Calculated properties

crystal & symmetry & system & functional & remark & result & measured \\
\hline
BRh & P-6m2, no. 187 & - & PBEsol+DMFT & - & largest lasting moment of a d shell in the paramagnet 0.007 μB; largest instantaneous moment of a d shell 1.276 μB; mass enhancement of the quasiparticles 1.066 & - \\
Ga$_{2}$LaLu$_{2}$ & I4/mmm, no. 139 & - & HSE06 & - & formation energy -0.53 eV/atom & - \\
N & P63/mmc & at 1.5 GPa & HSE06+D3 & without LO-TO splitting & highest zone-center phonon 2564 cm-1 & N2 (Pa-3) at ambient pressure: highest zone-centre phonon 2328 cm⁻¹ (Raman) \\
Mo$_{3}$V$_{6}$W$_{2}$Zn & Immm, no. 71 & - & HSE03 & - & density of states within about 0.4 eV of the Fermi level 0.660 states/eV per atom & - \\
BiCa$_{2}$O$_{6}$Sb & C2/m, no. 12 & - & r2SCAN & - & calculated smallest direct gap 3.377 eV & - \\
BaS & P6$_{3}$/mmc, no. 194 & - & r2SCAN & - & calculated smallest direct gap 2.575 eV & BaS (NaCl structure, Fm-3m): smallest direct gap 3.94 eV (2 K, at X) \\
CoMg$_{2}$Sn & P6$_{3}$/mmc, no. 194 & +1% axial strain in the [11-20] direction & r²SCAN+rVV10 & - & volume 18.0 Å³/atom & - \\
CdO$_{2}$Zn & P4/mmm, no. 123 & +3.6% axial strain in the [001] direction & PBEsol+U & - & density of states within about 0.2 eV of the Fermi level 0.065 states/eV per atom; energy relative to the unstrained cell 5.988 meV/atom; uniaxial stress, positive in tension 4.632 GPa & - \\
AlAsO$_{4}$ & I-4, no. 82 & - & PBEsol & - & volume 16.3 Å³/atom & AlAsO4 (P3121): volume 13.63 Å³/atom (293 K, diffraction) \\
AsMg$_{2}$PSr & P3m1, no. 156 & SL with (m, n) = (3, 3) & HSE06 & - & calculated band gap 1.92 eV & - \\
GeIn$_{2}$MgO$_{6}$ & R-3, no. 148 & - & PBEsol & without LO-TO splitting & highest zone-center phonon 671 cm-1 & - \\
WRu5N3 & P3m1 & - & r2SCAN & - & density 12.02 g/cm³; mean distance to the nearest neighbour 2.123 Å; lattice constant a 2.805 Å; lattice constant c 14.82 Å; mean distance from the Ru site to its 3 nearest neighbours 2.142 Å & - \\
BiBr$_{6}$Li$_{2}$Na & R-3, no. 148 & (0001) plane strained biaxially by +1.5% & PBEsol & - & volume 29.3 Å³/atom & - \\
ScGaAl2N4 & Cmmm & +1.5% uniaxial strain along [100], other dimensions held & HSE06 & without LO-TO splitting & highest zone-center phonon 759 cm-1 & - \\
Al$_{4}$Mo$_{3}$Rh & Cmmm, no. 65 & - & HSE06 & - & density of states within about 0.2 eV of the Fermi level 0.431 states/eV per atom & - \\
BaCa$_{3}$S$_{4}$ & Cmmm, no. 65 & - & r2SCAN & - & lattice constant a 8.360 Å; lattice constant b 11.79 Å; lattice constant c 4.160 Å; density 3.124 g/cm³; mean distance to the nearest neighbour 2.893 Å; shortest distance from Ba to its first shell of neighbours 3.057 Å & - \\
AuCl$_{2}$Li & I-42d, no. 122 & - & r2SCAN & - & hole mass (harmonic mean over directions) 2.929 m_e & - \\
Bi$_{2}$CaS$_{4}$ & R-3m, no. 166 & - & rVV10 & - & electron effective mass 0.26 m_e & - \\
B20 NiSi & P213 & - & r²SCAN+SOC & - & volume 11.1 Å³/atom & NiSi (Pnma): volume 12.10 Å³/atom (diffraction) \\
C$_{4}$HfSiTi$_{2}$ & P3m1, no. 156 & (0001) plane strained biaxially by +1.6% & r²SCAN+D3(BJ)-ATM & doubtful & mean electronic relative permittivity 14.19; long-wavelength refractive index (mean over directions) 3.766 & - \\
As$_{2}$ILaO$_{4}$ & P4/mmm, no. 123 & - & PBEsol & without LO-TO splitting & highest zone-center phonon 515 cm-1 & - \\
CN$_{3}$Zr$_{4}$ & Amm2, no. 38 & - & AM05 & - & formation energy -1.31 eV/atom & - \\
AlRuSc$_{2}$ & P4/mmm, no. 123 & under an applied pressure of 1.5 GPa & AM05 & - & density of states within about 0.2 eV of the Fermi level 0.416 states/eV per atom; mean Fermi velocity 4.799 10⁵ m/s & - \\
rhombohedral BiFeO$_{3}$ & R3c, no. 161 & uniaxial [0001] strain of -1.5%, laterally clamped & PBEsol+SOC & - & magnetic moment 0.00 μB/atom & BiFeO3 (perovskite): saturation moment per atom 0.01 μB (in a saturating field, 5 K, weak ferromagnetism of canted antiferromagnet, epitaxial film, SQUID magnetometry) \\
Pt$_{3}$Ru$_{2}$ & R-3m, no. 166 & (0001) plane strained biaxially by +0.8% & r2SCAN & - & volume 14.7 Å³/atom & - \\
ClISr & C2/m, no. 12 & - & r²SCAN+rVV10 & - & highest zone-centre vibration of the computed cell 204.5 cm⁻¹ & - \\
Cu$_{2}$InMg$_{3}$ & P4/mmm, no. 123 & using the Mg$_{3}$Au$_{2}$In cell parameters & r2SCAN & without LO-TO splitting & highest zone-center phonon 267 cm-1 & - \\
A15 SiV$_{3}$ & - & +1.6% axial strain in the [111] direction & PBEsol & without LO-TO splitting & highest zone-center phonon 363 cm-1 & - \\
Al$_{2}$CuLi$_{4}$Zn & Cmmm, no. 65 & - & r2SCAN & - & lowest optical phonon at the zone centre (negative if imaginary) 28.24 cm⁻¹ & - \\
Ba2GaAl & R3m & +4.5% biaxial strain in the (0001) plane & r2SCAN & - & lattice constant a 4.699 Å; density 3.504 g/cm³; mean distance to the nearest neighbour 3.154 Å; shortest distance from Al to its first shell of neighbours 2.713 Å; longest distance from Al to its first shell of neighbours 2.713 Å & - \\
Ba$_{2}$Bi$_{2}$O$_{7}$ & Imma, no. 74 & - & r²SCAN+D3(BJ) & - & formation energy -1.88 eV/atom & - \\
AsBiGaIn & P3m1, no. 156 & - & PBEsol & - & density of states within about 0.4 eV of the Fermi level 0.117 states/eV per atom; shear modulus (Hill average) 20.95 GPa; Young's modulus (Hill average) 54.74 GPa; elastic constant C11 78.19 GPa; elastic constant C12 32.73 GPa; elastic constant C13 29.38 GPa & - \\